According to PBE+D3(BJ), S2Se2TiZr in #156 (-0.5% (0001) biaxial strain) has a volume of 20.9 Å³ per atom.
According to PBE, zinc blende aluminum monophosphide in #216 (-3% (110) biaxial strain) has an energy relative to the unstrained cell of 20.70 meV/atom and a mean in-plane stress, positive in tension of -5.324 GPa.
At the r2SCAN level, Ge6NbTi2 in #21 (-3% (010) biaxial strain) shows a volume of 15.2 Å³ per atom.
According to PBE, AlPbZn in #99 (remark: doubtful) has a density of states within about 0.2 eV of the Fermi level of 0.449 states/eV per atom and a mean Fermi velocity of 9.808 10⁵ m/s.
According to LDA, AlBNSb in #25 (at 9 gigapascals) has a density of states within about 0.2 eV of the Fermi level of 0.208 states/eV per atom and a mean Fermi velocity of 7.959 10⁵ m/s.
At the PBE+D3(BJ) level, MgO4Sn3 in #8 shows an energy of formation of -1.46 eV per atom.
According to rigid-ion Morse (force field), theta-aluminum(III) oxide (+2% (001) biaxial strain) has an energy relative to the unstrained cell of 7.993 meV/atom and a mean in-plane stress, positive in tension of 7.250 GPa.
At the PBEsol level, HfZr3O8 in I-42m shows a volume of 11.0 Å³ per atom.
At the rigid-ion Morse (force field) level, GeO4Sn in #65 (+1.5% axial strain in the [001] direction) shows an energy relative to the unstrained cell of 2.674 meV/atom and a uniaxial stress, positive in tension of 5.331 GPa.
At the PET-MAD-S 1.6 (machine-learned potential) level, a nanosheet of platinum ditelluride (PtTe2) (+1.5% uniaxial strain along the shortest lattice vector) shows an energy relative to the unstrained cell of 1.593 meV/atom and a uniaxial stress, positive in tension of 0.732 N/m.
According to PBE, CSi3 in #160 (at 15 gigapascals) has a density of states within about 0.2 eV of the Fermi level of 0.238 states/eV per atom and a mean Fermi velocity of 9.319 10⁵ m/s.
According to PBEsol, ClIS in #148 has a calculated smallest direct gap of 1.494 eV.
According to LDA, B2 GaNi has a density of states within about 0.2 eV of the Fermi level of 0.409 states/eV per atom and a mean Fermi velocity of 7.251 10⁵ m/s.
According to rev-vdW-DF2, YGe2InTe5 in P3m1 (-1% biaxial strain in the (0001) plane) has a lattice constant a of 4.232 Å, a lattice constant c of 17.26 Å, a density of 6.122 g/cm³, a mean distance to the nearest neighbour of 2.945 Å, a shortest distance from Te to its first shell of neighbours of 2.865 Å and a longest distance from Te to its first shell of neighbours of 3.221 Å.
At the r2SCAN level, Cd2Ge2SSeTe2 in Pmm2 shows a density of 5.850 g/cm³, a mean distance to the nearest neighbour of 2.666 Å, a lattice constant a of 5.446 Å, a lattice constant b of 8.413 Å, a lattice constant c of 4.562 Å and a mean distance from the Ge site to its 4 nearest neighbours of 2.756 Å.
According to PBEsol, half-Heusler yttrium platinum bismuth (+0.8% axial strain in the [001] direction) has a density of 11.11 g/cm³, a mean distance to the nearest neighbour of 2.882 Å, a shortest distance from Pt to its first shell of neighbours of 2.882 Å, a longest distance from Pt to its first shell of neighbours of 2.882 Å and a mean transverse strain of -0.242 %.
According to PET-OMat-S+D3(BJ) (machine-learned potential), Mo3S8W in #44 has a volume of 17.5 Å³ per atom.
At the HSE06@PBE level, a nanosheet of BiSbSnTe4 shows a calculated band gap of 0.86 eV.
At the PBE level, B2 rhodium aluminide in #221 shows a density of states within about 0.2 eV of the Fermi level of 0.290 states/eV per atom and a mean Fermi velocity of 5.496 10⁵ m/s.
According to rev-vdW-DF2, lead metastannate (PbSnO3) in #99 (fixed PbTiO3 cell) has a hole mass (harmonic mean over directions) of 0.683 m_e, a shear modulus (Hill average) of 67.18 GPa, a Young's modulus (Hill average) of 180.5 GPa, an elastic constant C11 of 353.7 GPa and an elastic constant C12 of 134.8 GPa.
At the PET-OMat-S (machine-learned potential) level, Cd5S7Zn2 in #160 shows a volume of 24.4 Å³ per atom.
At the LDA level, InO6ScZn3 in #160 shows a volume of 12.1 Å³ per atom.
According to PBE, Al3C4Hf2 in #194 has a volume of 11.9 Å³ per atom.
At the optB88-vdW level, a nanosheet of O2PbSn (uniaxially strained in-plane by +2%, normal to a shortest lattice vector, remaining dimensions unchanged) shows a mean electron mass of 0.52 electron masses.
According to PBE, CoCu3N in #160 has a volume of 11.6 Å³ per atom.
According to HSE06@PBE, Al3As4In in #215 (uniaxial strain ∥ [110]: +1%, transverse dimensions constant) has a calculated smallest direct gap of 1.780 eV.
At the LDA level, MoReS2Se2 in #6 shows a calculated band gap of 0.00 eV.
At the PBEsol level, CdHgSe2 in P3m1 (-1.5% biaxial strain in the (11-20) plane) shows a lowest optical phonon at the zone centre (negative if imaginary) of 23.65 cm⁻¹.
According to SevenNet-l3i5 (machine-learned potential), niobium monophosphide (NbP) in #225 has a longitudinal speed of sound in a polycrystal of 5.668 km/s, a transverse speed of sound in a polycrystal of 2.462 km/s and an elastic Debye temperature of 326.0 K.
At the PBEsol level, Cd2SSe in #115 (-1% axial strain in the [100] direction) shows a calculated smallest direct gap of 0.644 eV.
According to CHGNet 0.3.0 (machine-learned potential), Au5Ba in #191 has a volume of 23.2 Å³ per atom. Measurements on it find a volume of 21.23 Å³/atom (diffraction).
According to PBE+D3, AlAsInP in #160 (remark: without LO-TO splitting) has a top optical phonon of 372 cm⁻¹.